DFT results

Calculations on a S-on-N substitution (site 2 of 7) in Y3Sc2Al2N7 (space group R3m, no. 160) (1 in 21) with SevenNet-l3i5 (machine-learned potential) yield a substitution energy E_sub of -0.3 eV. Calculations on the Ca4PAsI2(010) surface (space group C2/m, no. 12) (10.9 Å film) with DFT-PBE yield a surface energy of 0.7 J m-2. With DFT-PBE, we obtain for the CrMnTe2(10-10) surface (space group P-3m1, no. 164) (14.2 Å film) a WF of 4.4 eV. With DFT-PBEsol, we obtain for the (001) surface plane of TiSe (titanium monoselenide) (space group Pnma, no. 62) (12.3 Å film) a mean nearest-neighbour distance of 2.503 angstrom, a slab thickness between the outermost nuclei of 11.25 angstrom and a min. internuclear distance of 2.441 angstrom. Calculations on a Te-on-Br substitution in RuIrBr6 (space group P-31m, no. 162) (1 in 18) with r²SCAN+rVV10 yield a density of electronic states g(E) within roughly 0.4 eV on either side of the Fermi level of 0.435 states/eV per atom. With DFT-r2SCAN, we obtain for the CoNiSi2(010) surface (space group Pmn21, no. 31) (15.4 Å film) a density of electronic states g(E) within roughly 0.2 eV on either side of the Fermi level of 0.509 states/eV per atom. Calculations on a neutral Se-on-S antisite in a sheet of B6C3SeS2 (36-atom cell) with SCAN (remark: doubtful) yield an electron affinity χ of 3.4 eV. With DFT-PBEsol, we obtain for FeCoNi2B2 (space group Fmm2, no. 42) a net magnetization of 0.4 μB per atom. Calculations on TaNbAs2 (space group Imm2, no. 44) with PET-MAD-S 1.6 (machine-learned potential) yield a formation energy from the elements of -0.7 eV atom⁻¹. Calculations on a neutral P monovacancy (site 5 of 6) in In3Ga2AlP6 (space group P3m1, no. 156) (36-atom cell) with DFT-PBEsol yield a largest atomic spin magnetic moment of 0.073 μ_B. Calculations on an In-on-Li substitution in LiB4Ge (space group Pmmm, no. 47) (1 in 4) with DFT-PBE yield a density of electronic states g(E) within roughly 0.4 eV on either side of the Fermi level of 0.246 states/eV per atom. Calculations on KCrSb2S7 (space group C2, no. 5) with MACE-MPA-0 (machine-learned potential) yield a B_0 of 12 GPa. Calculations on Ta3NbSe8 (space group P-6m2, no. 187) with DFT (LDA) (remark: doubtful: it includes the strain energy of another functional's geometry) yield a formation energy from the elements of -0.8 eV atom⁻¹. With DFT-PBE, we obtain for neutral antisite Al on the Cu sublattice in chalcopyrite copper aluminum diselenide (space group I-42d, no. 122) (32-atom cell) an average displacement of first-nearest-neighbor atoms away from the defect site of 0.060 angstrom and a max. displacement of host atoms of 0.067 angstrom. With rev-vdW-DF2, we obtain for SnBiSbTe4 (space group R3m) (remark: doubtful: the gap is so narrow that the bands may be inverted) a hole conductivity effective mass (directional harmonic mean) of 0.065 m_e. With DFT-HSE06, we obtain for Ru2GeSi (space group P21, no. 4) (remark: doubtful: the step to a band edge, which was taken from another method's bands, may not hold here) a calculated VBM–CBM gap of 0.6 eV. Experiment gives RuSi0.5Ge0.5 (alloy, P213) a band gap of 0.2 eV (electrical transport). With DFT-HSE06, we obtain for MgCdSe2 (space group I-42d, no. 122) a calculated VBM–CBM gap of 2.6 eV. Calculations on Rb2Hg7 (space group P-3m1) with optB86b-vdW yield a formation energy from the elements of -0.2 eV atom⁻¹. With MACE-MPA-0 (machine-learned potential), we obtain for V4SnGe3H4 (space group P-6m2, no. 187) (remark: doubtful: it relaxed to a cell whose proportions differ from the given one's by over 8%) a C44 of 74.10 GPa, a highest Γ-point phonon frequency of the simulation cell of 1532 1/cm and an enthalpy of mixing ΔH_mix from the P-6m2 end members VSnH and VGeH of 13.03 meV/atom. Calculations on Ga2TeSe (space group R3m) with HSEsol yield a calculated VBM–CBM gap of 0.9 eV. When GaTe0.5Se0.5 (alloy, monoclinic, C2/m) is measured, the band gap is 1.8 eV (nanostructure, photoluminescence). Calculations on a N-on-O substitution (next to 1 Ti and 1 Zr) in Ba2ZrTiO6 (space group P4mm, no. 99) (16.7% N) with DFT-PBE yield a total spin magnetic moment of the cell of 1 μ_B. Calculations on a neutral Ge vacancy in Si2SnGe (space group P-4m2) (32-atom cell) with optB86b-vdW yield a calculated energy gap between occupied and unoccupied states of 0.000 eV. Calculations on the (11-20) surface of Al2PAs (space group R3m) (7.9 Å film) with PBE0@PBE yield a calculated VBM–CBM gap of 2.5 eV. Calculations on a two-dimensional crystal of WMoO6 (space group Amm2, no. 38) (2 layers) with DFT (LDA) yield a cleavage energy of 0.4 J m-2.